Calculated properties

Within hybrid DFT (HSE06), Cs2NaBiCl6 [P-3m1] is found to have a calculated VBM–CBM gap of 4.63 eV. As measured, Cs2NaBiCl6 (Fm-3m) has an optical gap of 3.1 eV (powder, diffuse reflectance).
half-Heusler MgPtSn was studied in DFT-PBEsol, where its calculated VBM–CBM gap equals 0.00 eV.
CaCu2O2 [I41/amd] was studied in DFT (r2SCAN), where its calculated VBM–CBM gap equals 1.70 eV.
TlTaBr6Cl2 [P-1] was studied in hybrid DFT (HSE06), where its calculated VBM–CBM gap equals 2.49 eV.
Within DFT-PBEsol, Pd2GeSb [P-6m2] is found to have a calculated VBM–CBM gap of 0.00 eV.
Within hybrid DFT (HSE06), Lu(H2PO2)3 [R-3] is found to have a calculated VBM–CBM gap of 7.33 eV.
Within hybrid DFT (HSE06), CsCuHfTe3 [Cmcm] is found to have a calculated VBM–CBM gap of 0.33 eV.
NaGe [C2/c] was studied in hybrid DFT (HSE06), where its calculated VBM–CBM gap equals 1.14 eV.
Within hybrid DFT (HSE06), NaGaO2 [I-42d] is found to have a calculated VBM–CBM gap of 4.53 eV.
Within r2SCAN+D4, rhombohedral GeSb2Te4 is found to have a calculated VBM–CBM gap of 0.38 eV.
BaAu4 [Cmcm] was studied in DFT-PBE, where its calculated VBM–CBM gap equals 0.00 eV.
KH [Fm-3m] was studied in DD-RSH-CAM, where its calculated VBM–CBM gap equals 6.46 eV.
Na2SrZnSb2 [Pmc21] was studied in DFT (r2SCAN), where its calculated VBM–CBM gap equals 0.42 eV.
Os2BeSi [P4/mmm] was studied in DFT (r2SCAN), where its calculated VBM–CBM gap equals 0.00 eV.
HfMo2O8 [P4/nnc] was studied in hybrid DFT (HSE06), where its calculated VBM–CBM gap equals 4.53 eV.
AgBe2AlS4 [R3m] was studied in hybrid DFT (HSE06), where its calculated VBM–CBM gap equals 3.16 eV.
PbCuScS3 [Cmcm] was studied in an optimally tuned hybrid with spin-orbit coupling, where its calculated VBM–CBM gap equals 1.82 eV.
Pb(SCN)Cl [P-1] was studied in hybrid DFT (HSE06), where its calculated VBM–CBM gap equals 3.57 eV.
Within hybrid DFT (HSE06), CsNa2HSe2 [I4mm] is found to have a calculated VBM–CBM gap of 3.13 eV.
Within hybrid DFT (HSE06), Sr2Se2S [I4_1md] is found to have a calculated VBM–CBM gap of 1.20 eV.
RbGeCl3 [R3m] was studied in G0W0 with spin-orbit coupling, where its calculated VBM–CBM gap equals 3.73 eV. In experiments on RbGeCl3 (P21/m), the optical gap is 3.9 eV (powder, UV-visible absorption edge).
Within r2SCAN+rVV10, KNaSe2S [P2_1] is found to have a calculated VBM–CBM gap of 1.20 eV.
Rb2Te5 [C2/m] was studied in hybrid DFT (HSE06), where its calculated VBM–CBM gap equals 0.83 eV.
Within hybrid DFT (HSE06), P8S3 [R3] is found to have a calculated VBM–CBM gap of 2.69 eV.